DFT results

crystal  symmetry  case  measured  method  remark  result
Ag5SeTe2(110)  C2/c, #15  8.7 Å thick film  -  HSE06  -  calculated band gap 0.22 eV
ordered In0.5Ga0.5S0.5Se0.5  R3m, #160  -  -  CAM-B3LYP  -  calculated widest band gap in the vicinity of the Fermi level 3.883 eV; calculated highest occupied to lowest unoccupied eigenvalue gap 3.883 eV
LaPtPdGa2  P4/nmm  (100) surface, 8.6 Å film  -  r2SCAN  -  mean density of states in a window of roughly ±0.2 eV centred on EF 0.639 states/eV per atom
Ge2LaNdNi4Sb2  Imma, #74  -  -  PBEsol  -  volume 17.8 Å³ per atom
Co2InNi2Sb2Sn  Pmm2, #25  -  -  HSE06  -  E_f -0.02 eV atom⁻¹
Pd20Te7  R-3, #148  silver dopant on a palladium site (site 3 of 4), substituted fraction x = 1/20  -  HSE06  -  mean density of states in a window of roughly ±0.4 eV centred on EF 0.330 states/eV per atom
InMg4Pt4Zn3  P-43m, #215  -  -  HSE06  -  highest zone-center phonon frequency of the computed cell 269.2 cm-1
CuZnBi  Cmcm  sheet, 2 layers  -  r2SCAN+D3(BJ)  doubtful  electron work function 3.97 eV
Sn4Bi2P  R-3m  (10-11) surface, 3.7 Å film  -  PBEsol  -  mean density of states in a window of roughly ±0.2 eV centred on EF 0.472 states/eV per atom
Mg3BN3  P63/m  (0001) surface, 8.9 Å film  -  r2SCAN+D4  -  conduction band minimum below the vacuum level 2.55 eV
C3Ta3W  R3m, #160  -  -  HSE06  -  mean density of states in a window of roughly ±0.2 eV centred on EF 0.388 states/eV per atom
ZrIn2Ga  P4/mmm  neutral In vacancy, 32-atom cell, from the pure elements  -  LDA  doubtful: it includes the strain energy of another functional's geometry  E_f 1.02 eV
BaCaSr4  Amm2, #38  -  -  PET-OMAD-S (machine-learned potential)  -  arithmetic mean of the Voigt and Reuss shear moduli 6.00 GPa; isotropic Young's modulus in the Voigt–Reuss–Hill (VRH) scheme 15.35 GPa; highest zone-center phonon frequency of the computed cell 108.5 cm-1; formation energy referenced to the P-62m phases of Ba5Ca and Sr5Ca 4.251 meV atom⁻¹; VRH Poisson's ratio 0.279; polycrystalline longitudinal sound velocity 2.617 km/s
In3Mg2(10-11)  R-3m, #166  11.5 Å thick film  -  PBEsol  -  mean density of states in a window of roughly ±0.2 eV centred on EF 0.414 states/eV per atom
FeIn2Ti6  P-62m, #189  hafnium dopant on a titanium site (13-fold site), substituted fraction x = 1/18  -  PBEsol  -  substitution energy 0.05 eV
Ta3NbCo8  P3m1  Cu substituting for Co (site 3 of 4), 1 in 24  -  PBEsol  -  unit-cell parameter a 4.712 Å; lattice constant c 7.649 Å; ⟨dNN⟩ (dopant site, 6-fold coordination) 2.375 Å; relative variation of the volume per atom 0.367 %
dinickel germanide (Ni2Ge)  P6_3/mmc, #194  beryllium dopant on a nickel site (14-fold site), substituted fraction x = 1/24  -  MACE-MPA-0 (machine-learned potential)  -  substitution energy 0.25 eV
Li2MgO4Ti(100)  I-4m2, #119  10.1 Å thick film  -  WC  -  conduction band minimum below the vacuum level 3.61 eV
CsGaH4(100)  Pnma, #62  9.9 Å thick film  -  HISS+SOC  doubtful: it includes the strain energy of another functional's geometry  surface energy σ 0.12 J/m^2
LaRhScSi2(100)  I-4m2, #119  8.3 Å thick film  -  vdW-DF  -  electron work function 2.85 eV
ordered Ga0.6Al0.4As0.4Sb0.6(100)  I-4m2, #119  8.4 Å thick film  -  HSE06  doubtful: the cells may differ in a second way, such as a distortion that only some of them made, so their differences needn't come from the stated change  conduction band minimum below the vacuum level 3.82 eV
Cu4InSb  F-43m, #216  -  -  LDA  doubtful: it includes the strain energy of another functional's geometry  E_f 0.09 eV atom⁻¹
AuCuSn(100)  I4/mmm, #139  8.2 Å thick film  -  r2SCAN+SOC  doubtful  mean density of states in a window of roughly ±0.2 eV centred on EF 0.348 states/eV per atom
Hf3NZr  Pm-3m, #221  neutral zirconium-site vacancy, 35-atom supercell  -  PBEsol  -  mean density of states in a window of roughly ±0.4 eV centred on EF 0.805 states/eV per atom
CdZn6Te7  R3m  -  -  PBEsol  -  arithmetic mean of the Voigt and Reuss shear moduli 22.05 GPa; isotropic Young's modulus in the Voigt–Reuss–Hill (VRH) scheme 57.46 GPa; C11 82.09 GPa; C12 33.17 GPa
ordered Hf0.75Zr0.25S1.25Te0.75  Pm, #6  neutral tellurium-site vacancy (next to 1 Hf and 2 Zr), 24-atom supercell, elemental reference states  -  BEEF-vdW  doubtful: it includes the strain energy of another functional's geometry  E_f 2.44 eV
Cu3Ga3Rh(0001)  P6_3/m, #176  4.1 Å thick film  -  HISS  doubtful: it includes the strain energy of another functional's geometry  surface energy σ 1.17 J/m^2
HInO2  P213  -  HInO2 (Pmn21): optical gap = 3.7 eV (at an unstated temperature, by diffuse reflectance, on a powder)  r2SCAN  -  calculated widest band gap in the vicinity of the Fermi level 2.373 eV; calculated highest occupied to lowest unoccupied eigenvalue gap 2.373 eV
ordered Ge1.5Si3.5C  P3m1, #156  neutral silicon-site vacancy (site 7 of 7), 48-atom supercell  -  HSE06  -  mean density of states in a window of roughly ±0.4 eV centred on EF 0.121 states/eV per atom
Cu2InPd  P4/mmm, #123  -  -  rev-vdW-DF2  -  mean density of states in a window of roughly ±0.4 eV centred on EF 0.362 states/eV per atom
K2PdF3Cl  Amm2  -  -  HSE06  -  unit-cell parameter a 3.658 Å; lattice constant b 9.722 Å; lattice constant c 8.181 Å
FeRhTa4  -  slab model of the (101) surface, around 8 angstroms thick, outermost iron swapped out for manganese  -  r2SCAN  -  electron work function 4.38 eV